EuBi2 (space group I41/amd) by DFT-r2SCAN => enthalpy of formation -0.72 eV per atom
MnIrAs (space group Pnma) by DFT-r2SCAN => volume per atom 15.4 A^3/atom
LiMnTe2 (space group P312) by DFT-r2SCAN => net magnetization 1.00 μB per atom
RbBi2IF6 (space group Imm2) by r2SCAN+rVV10 => crystallographic density D_x 5.62 g/cm^3, energy above the lowest-energy combination of other phases 62 meV/atom, cohesive energy E_c 3.70 eV per atom
Li4SrAs2 (space group R-3m) by r2SCAN+rVV10 => volume per atom 19.0 A^3/atom
thallium mononitrate (TlNO3) (space group Pmmn) by DFT-HSE06 => calculated minimum direct band gap 4.42 eV
iron(III) arsenate (FeAsO4) (space group P21/c) by r2SCAN+U => enthalpy of formation -1.51 eV per atom
lithium calcium aluminium fluoride (LiCaAlF6) (space group R3) by DFT-HSE06 => net magnetization 0.00 μB per atom
Sc3Bi (space group Pm-3m) by DFT-r2SCAN => net magnetization 0.86 μB per atom
columbite manganese(II) niobate by r2SCAN+U => volume per atom 11.8 A^3/atom; vs measured: volume 11.73 Å³/atom (diffraction)
β-sodium metagallate by DFT-r2SCAN => enthalpy of formation -2.06 eV per atom
NaCaFe4P4 (space group P4/mmm) by r2SCAN+rVV10 => enthalpy of formation -0.58 eV per atom
NbWReC (space group P4/nmm) by DFT-r2SCAN => enthalpy of formation -0.37 eV per atom
potassium metaborate (KBO2) (space group R-3c) by DFT-r2SCAN => net magnetization 0.00 μB per atom
B1 strontium monosulfide by DFT-r2SCAN => crystallographic density D_x 3.60 g/cm^3, cohesive energy E_c 4.84 eV per atom; vs measured: density 3.7 g/cm³ (cubic, 288 K), cohesive energy 4.65 eV per atom (from formation heats)
CdMn2Cl6 (space group Pnnm) by r2SCAN+U => crystallographic density D_x 3.42 g/cm^3, energy above the lowest-energy combination of other phases 19 meV/atom
NaHS (space group Imm2) by DFT-r2SCAN => crystallographic density D_x 1.77 g/cm^3, energy above the lowest-energy combination of other phases 23 meV/atom, cohesive energy E_c 2.91 eV per atom; vs measured: NaHS (R-3m): density 1.79 g/cm³ (given as specific gravity)
Li6Co3O7 (space group P-31m) by DFT-r2SCAN => volume per atom 9.3 A^3/atom
KPt2Ga3 (space group R-3m) by HSE06+D3 => calculated E_gap 0.00 eV
Rb3PbCr2O4 (space group P1) by r2SCAN+rVV10 => crystallographic density D_x 4.60 g/cm^3, energy above the lowest-energy combination of other phases 58 meV/atom, cohesive energy E_c 4.15 eV per atom, Fermi-level density of states 0.19 per eV per atom
SrCa2MoO6 (space group R3) by DFT-r2SCAN => net magnetization 0.00 μB per atom
Mn2NCl (space group P-3m1) by r2SCAN+U+rVV10 => volume per atom 16.9 A^3/atom
Hf3Co3Ga3H2 (space group P-62m) by DFT-r2SCAN => enthalpy of formation -0.49 eV per atom
MgCuGa (space group P-62m) by DFT-r2SCAN => volume per atom 15.4 A^3/atom